half-Heusler MgPdSb
functional: r²SCAN+rVV10
average volume per atom: 20.6 A^3/atom

(NS₂)₇(NTeS)(AsF₆)₈ [Cm, No. 8], gap: HSE06
functional: the Bethe-Salpeter equation (on r²SCAN's bands, from HSE06's gap)
optical gap (first bright exciton, based on the HSE06 fundamental gap): 1.15 eV

URhGa [P-62m], (11-20) surface
functional: r²SCAN
specific surface energy: 1.46 J m⁻²

NiV₉O₁₅ [P1̄, No. 2], (101̄) face
functional: r²SCAN+rVV10
work function φ: 3.55 eV

yttrium iron garnet (Y₃Fe₅O₁₂)
functional: r²SCAN+U
modulus of rigidity: 77 GPa
Young modulus: 199 GPa
experiment: shear modulus 78 GPa, Young's modulus 200 GPa (garnet)

PrMg₂Ni₉ [R3̄m, No. 166], (022̄1) face
functional: r²SCAN
specific surface energy: 1.82 J m⁻²

barium zinc diphosphate [P1̄, No. 2]
functional: the study of doping limits (r²SCAN, against HSE06's band edges)
CBM energy minus n-type Fermi-level pinning energy: 1.72 eV
E_pin(p-type) − E_VBM: 1.12 eV

Zn(BF₄)F [C2/c, No. 15]
functional: r²SCAN+rVV10
calculated energy band gap: 5.92 eV

Ti₃SiN [Cmcm, No. 63], (130) face
functional: the study of adsorption in HSE06 (starting from r²SCAN's structures)
H adsorption energy (HSE06): -1.52 eV

K2Cd2O3 [P21/c]
functional: a fit to the RPA's screening (on r²SCAN's bands)
range-separation parameter: 1.27 Å⁻¹

wurtzite AlN [P63mc]
functional: r²SCAN+rVV10
effective hole mass m_h* along the direction of smallest mass: 0.41 m0
hole effective mass in the heaviest direction: 3.67 m0
splitting between the spin-up and spin-down valence band maxima: 0.00 eV
vertical energy spacing from the valence band edge to the next band below: 0.23 eV

BaIn [Pm3̄m, No. 221]
functional: r²SCAN
bulk modulus K: 23 GPa

double perovskite Ba₂NiMoO₆
functional: r²SCAN+U
maximum local magnetic moment: 1.72 Bohr magnetons
magnetisation μ_0M: 0.00 T
min(E_non-FM) − E_FM: -14 meV per magnetic atom
experiment: ordered moment 2.04 μB (for Ni, neutron powder diffraction)

KMg₃Ga₈ [P3m1, No. 156], treated as non-magnetic
functional: r²SCAN
average volume per atom: 22.4 A^3/atom

CrAl₃ [I4/mmm, No. 139]
functional: r²SCAN
average vacancy-set energy: 1.57 eV

BaRuTeO₆ [P312, No. 149]
functional: r²SCAN
ΔH_f: -1.71 eV per atom

Ti3Ge [Cmcm], no spin
functional: r²SCAN+rVV10
mass density: 5.46 g/cm³
cohesive energy per atom: 5.17 eV per atom
D(E_F): 0.694 per eV per atom

Ga₂Se₅ [C2/m, No. 12]
functional: r²SCAN+D4
mass density: 5.05 g/cm³
decomposition energy (negative if stable): 36 meV/atom

NaInO [C2/m]
functional: HSE
calculated energy band gap: 0.00 eV

platinum(IV) oxide [P6₃mc, No. 186]
functional: the study of doping limits (r²SCAN+rVV10, against HSE06's band edges)
CBM energy minus n-type Fermi-level pinning energy: -0.34 eV
E_pin(p-type) − E_VBM: -0.96 eV

Y₂AgS [Cmcm, No. 63], (111) face
functional: r²SCAN
specific surface energy: 0.86 J m⁻²

Zr₂As₃Se [P4/nmm, No. 129]
functional: r²SCAN
bulk modulus K: 111 GPa

C3A [R3̄m, No. 166]
functional: G0W0 from r²SCAN
calculated smallest direct gap from G0W0 with spin-orbit coupling: 5.86 eV
calculated direct QP gap minus fundamental QP gap (G_0W_0, SOC included): 0.07 eV

β-W-type Nb₃In, (111) face
functional: r²SCAN
work function φ: 3.91 eV

ZrAs₄O₁₂ [Pbcn, No. 60]
functional: r²SCAN
modulus of rigidity: 14 GPa
Young modulus: 30 GPa

Ba₃In₂Sn₃ [Cmcm, No. 63]
functional: GGA-PBEsol
total magnetic moment per atom: 0.00 μB/atom

Hf₅NbC₆ [C2/m, No. 12]
functional: r²SCAN
average volume per atom: 12.2 A^3/atom

NdNi₂Sn₂ [P4/nmm, No. 129], (102) face, treated as non-magnetic
functional: r²SCAN
specific surface energy: 1.21 J m⁻²

BiIn₂Te₃ [Immm, No. 71]
functional: r²SCAN+rVV10
modulus of rigidity: 19 GPa
Young modulus: 49 GPa

NaMo3Te3 [P63/m]
functional: r²SCAN+rVV10
bulk modulus K: 41 GPa

Ta₇Nb₈C₁₆Po [P1̄, No. 2]
functional: r²SCAN
ΔH_f: -0.41 eV per atom

BaHfN2 [P4/nmm]
functional: GGA-PBEsol
mass density: 8.15 g/cm³
decomposition energy (negative if stable): -98 meV/atom